We ran PBEsol on monoclinic Rb3Ag2AuCl6 (C2/m) (in the unit cell of K3Ag2AuCl6) (remark: without LO-TO splitting) and found that its maximum zone-center phonon frequency (no LO-TO splitting) is 363 cm⁻¹.
We ran PET-OMat-S (machine-learned potential) on rhombohedral LiYSSe (R3m) (remark: without LO-TO splitting) and found that its maximum zone-center phonon frequency (no LO-TO splitting) is 286 cm⁻¹.
We ran PBEsol on trigonal KMgBiCl6 (P312) (remark: without LO-TO splitting) and found that its maximum zone-center phonon frequency (no LO-TO splitting) is 282 cm⁻¹.
When rhombohedral InSiP (R3m) is calculated with MACE-MPA-0 (machine-learned potential) (remark: without LO-TO splitting), the maximum zone-center phonon frequency (no LO-TO splitting) is 414 cm⁻¹.
We ran PBEsol on tetragonal AgGa4AlTe8 (P-42m) (remark: without LO-TO splitting) and found that its maximum zone-center phonon frequency (no LO-TO splitting) is 310 cm⁻¹.
We ran r2SCAN on orthorhombic Al3B2P5 (Imm2) (remark: without LO-TO splitting) and found that its maximum zone-center phonon frequency (no LO-TO splitting) is 677 cm⁻¹.
When orthorhombic CuPS (Pnma) is calculated with r2SCAN (remark: without LO-TO splitting), the maximum zone-center phonon frequency (no LO-TO splitting) is 477 cm⁻¹.
When hexagonal Ti3Co (P6_3/mmc) (in the unit cell of Ti3Ga) is calculated with PET-OMat-S (machine-learned potential) (remark: without LO-TO splitting), the maximum zone-center phonon frequency (no LO-TO splitting) is 288 cm⁻¹.
We ran HSE06 on tetragonal SrHfPtAs2 (I-4m2) (remark: without LO-TO splitting) and found that its maximum zone-center phonon frequency (no LO-TO splitting) is 216 cm⁻¹.
We ran LDA on trigonal K6O2S (P-31m) (under 3 GPa pressure) (remark: without LO-TO splitting) and found that its maximum zone-center phonon frequency (no LO-TO splitting) is 357 cm⁻¹.
We ran SevenNet-0 (machine-learned potential) on monoclinic ordered W0.5Mo0.5GeSi (Cm) (remark: without LO-TO splitting) and found that its maximum zone-center phonon frequency (no LO-TO splitting) is 313 cm⁻¹.
We ran PBEsol on V3Mo5 (P4/mmm) (-1.5% biaxial strain in the (001) plane) (remark: without LO-TO splitting) and found that its maximum zone-center phonon frequency (no LO-TO splitting) is 311 cm⁻¹.
We ran r2SCAN+D3(BJ)-ATM on monoclinic Ca2LaNbO6 (C2/m) (remark: without LO-TO splitting) and found that its maximum zone-center phonon frequency (no LO-TO splitting) is 759 cm⁻¹.
We ran r2SCAN on B3 beryllium telluride (-2.25% uniaxial strain parallel to [110]) (remark: without LO-TO splitting) and found that its maximum zone-center phonon frequency (no LO-TO splitting) is 472 cm⁻¹. In experiments on BeTe (F-43m), the highest zone-centre phonon is 461 cm⁻¹ (film, Raman scattering).
We ran HSE06 on cubic Ti3Cu (Pm-3n) (in the unit cell of Ti3Au) (remark: without LO-TO splitting) and found that its maximum zone-center phonon frequency (no LO-TO splitting) is 299 cm⁻¹.
When PtAu4 (I4/m) (+0.75% biaxial strain in the (100) plane) is calculated with PET-OMAD-S (machine-learned potential) (remark: without LO-TO splitting), the maximum zone-center phonon frequency (no LO-TO splitting) is 142 cm⁻¹.
When ω-columbium (+1.5% uniaxial strain parallel to [1-100]) is calculated with PBEsol (remark: without LO-TO splitting), the maximum zone-center phonon frequency (no LO-TO splitting) is 198 cm⁻¹.
We ran HSE06 on monoclinic Ti2W2C3 (C2/m) (remark: without LO-TO splitting) and found that its maximum zone-center phonon frequency (no LO-TO splitting) is 780 cm⁻¹.
We ran r2SCAN on rhombohedral ordered In0.25Al0.75P0.5As0.5 (R3m) (remark: without LO-TO splitting) and found that its maximum zone-center phonon frequency (no LO-TO splitting) is 454 cm⁻¹.
We ran PET-OMat-S (machine-learned potential) on rhombohedral RbLiTlSb (R3m) (remark: without LO-TO splitting) and found that its maximum zone-center phonon frequency (no LO-TO splitting) is 303 cm⁻¹.
When TaNb2Mn (Immm) is calculated with r2SCAN (remark: without LO-TO splitting), the maximum zone-center phonon frequency (no LO-TO splitting) is 276 cm⁻¹.
We ran PBEsol on orthorhombic Hf3VN4 (Pmm2) (remark: without LO-TO splitting) and found that its maximum zone-center phonon frequency (no LO-TO splitting) is 699 cm⁻¹.
We ran PBEsol on monoclinic Al3P2Sb (Cm) (in the unit cell of Ga3P2Sb) (remark: without LO-TO splitting) and found that its maximum zone-center phonon frequency (no LO-TO splitting) is 435 cm⁻¹.
When LaNi4Sn (Cmmm) is calculated with r2SCAN (remark: without LO-TO splitting), the maximum zone-center phonon frequency (no LO-TO splitting) is 275 cm⁻¹.
We ran HSE06 on orthorhombic GaAl2P3 (Immm) (in the unit cell of GaAl2As3) (remark: without LO-TO splitting) and found that its maximum zone-center phonon frequency (no LO-TO splitting) is 225 cm⁻¹.
We ran MACE-MPA-0 (machine-learned potential) on Ca2Sn3 (Immm) (remark: without LO-TO splitting) and found that its maximum zone-center phonon frequency (no LO-TO splitting) is 155 cm⁻¹.
We ran PBEsol on γ-TaNO ((001) biaxial strain, ε = -0.8%) (remark: without LO-TO splitting) and found that its maximum zone-center phonon frequency (no LO-TO splitting) is 967 cm⁻¹. Measurements on unstrained TaNO (P21/c) find a highest zone-centre phonon of 835 cm⁻¹ (powder, Raman at ambient conditions).
When rhombohedral RbIF6 (R-3) (in the unit cell of CsIF6) is calculated with PBEsol (remark: without LO-TO splitting), the maximum zone-center phonon frequency (no LO-TO splitting) is 555 cm⁻¹.
We ran HSE06 on tetragonal LuRhAu2 (P4/mmm) (remark: without LO-TO splitting) and found that its maximum zone-center phonon frequency (no LO-TO splitting) is 159 cm⁻¹.
We ran PBEsol on Sn4SSe3 (R-3m) (-2.4% uniaxial strain along [1-100]) (remark: without LO-TO splitting) and found that its maximum zone-center phonon frequency (no LO-TO splitting) is 203 cm⁻¹.
We ran r2SCAN on tetragonal TaPd (P4/nmm) ((001) biaxial strain, ε = +3%) (remark: without LO-TO splitting) and found that its maximum zone-center phonon frequency (no LO-TO splitting) is 182 cm⁻¹.
We ran GFN1-xTB (tight binding) on rhombohedral ordered Ge0.375Si0.625 (R3m) (+1.6% uniaxial strain parallel to [0001]) (remark: without LO-TO splitting) and found that its maximum zone-center phonon frequency (no LO-TO splitting) is 438 cm⁻¹.